| Compound | Space group | Case | experiment | Method | Remark | Theoretical band gap [eV] |
|---|---|---|---|---|---|---|
| L10 IrTa | - | - | - | HSEsol | - | 0.00 |
| YTeH | C2/m | - | - | HSE06 | - | 0.89 |
| Pb$_6$Se$_5$Te | C2/m | - | - | r²SCAN+SOC | doubtful: the gap is so narrow that the bands may be crossed or inverted | 0.11 |
| IrNaSSe | R3m | - | - | DD-r²SCANH | - | 1.60 |
| intermetallic MgYAu$_2$Cd$_2$ | P-3m1 | - | - | HSE06 | - | 0.00 |
| Si$_5$C$_3$ | I-42m | +3% uniaxial strain along [001] | - | PBEsol | doubtful: the gap is so narrow that the bands may be crossed or inverted | 0.08 |
| scandium indium aluminum nitride Sc$_2$InAlN$_4$ | P4mm | - | - | LDA | doubtful: the gap is so narrow that the bands may be crossed or inverted | 0.02 |
| intermetallic SrCdZn$_2$In | Imm2 | - | - | HSEsol | - | 0.00 |
| Zn$_4$MgSe$_3$Te$_2$ | R3m | - | - | B3LYP | - | 1.78 |
| scandium gallium nitride Sc$_5$GaN$_6$ | P2/m | - | - | HSE06 | - | 1.34 |
| YNbO$_4$ (yttrium niobate) | P2/c | at 5 GPa | YNbO4 (C2/c): optical gap 4.4 eV (at an unstated temperature, from Tauc plots of transmittance, on a single crystal) | CAM-B3LYP | - | 8.23 |
| Bi$_2$CaSO$_3$ | Cm | - | - | LDA | - | 1.65 |
| Ga2Se3 | Imm2 | on the lattice of Ga2S3 | unstrained Ga2Se3 (β, Cc): band gap 1.98 eV (300 K, electrical) | r²SCAN | - | 1.33 |
| WRu4Al3 | I4/mmm | -1.5% uniaxial strain along [100] | - | PBEsol | - | 0.00 |
| Ga$_4$P$_3$Bi | P-43m | - | - | HSE06 | - | 0.65 |
| CdHgS2 | Cm | - | - | DD-RSH-CAM | - | 1.45 |
| VTi$_3$C$_2$N$_2$ | P4mm | - | - | SCAN | - | 0.00 |
| GaYO$_2$S | P4mm | - | - | DD-RSH-CAM | - | 4.06 |
| AlNbO$_4$ (aluminum niobate) | F-43m | - | - | QSGW | - | 8.88 |
| Ti2MoAl2 | Amm2 | - | - | r²SCAN | - | 0.00 |
| ordered In$_{0.75}$Ga$_{0.25}$N | I-42m | - | - | B3LYP | - | 1.29 |
| K2AgI2Br | Immm | on the lattice of K2NaI2Br | - | MS2 | - | 2.54 |
| alpha-calcium fluoride | - | -1.5% uniaxial strain along [110] | unstrained CaF2 (Fm-3m): band gap 12.0 eV (approximate value) | HSE06 | - | 9.47 |
| intermetallic YCo$_2$Zn | R3m | - | - | HISS | doubtful: it relaxed to a cell whose proportions differ from the given one's by over 8% | 0.00 |
| Ag$_2$Ni$_2$CaSrSi$_4$ | C222 | - | - | HSE06 | - | 0.00 |
| Rh$_2$SrB$_2$N | I4/mmm | at 10 GPa | - | HSEsol | - | 0.00 |
| ordered Sn$_{0.5}$Ge$_{2.5}$N$_4$ | F-43m | - | - | HISS | - | 3.88 |
| Ba2Lu2O5 | P4/mmm | - | - | HSE06 | - | 3.44 |
| Sc3GeSe2 | Immm | +3% uniaxial strain along [100], other dimensions held | - | HSE06 | - | 0.00 |
| intermetallic MnPd$_2$Pt | P4/mmm | - | - | revTPSS | - | 0.00 |
| intermetallic BaIn$_5$ | P6/mmm | - | - | HSE06 | - | 0.00 |
| LiCaRuGa3 | R3m | - | - | HISS+SOC | - | 0.00 |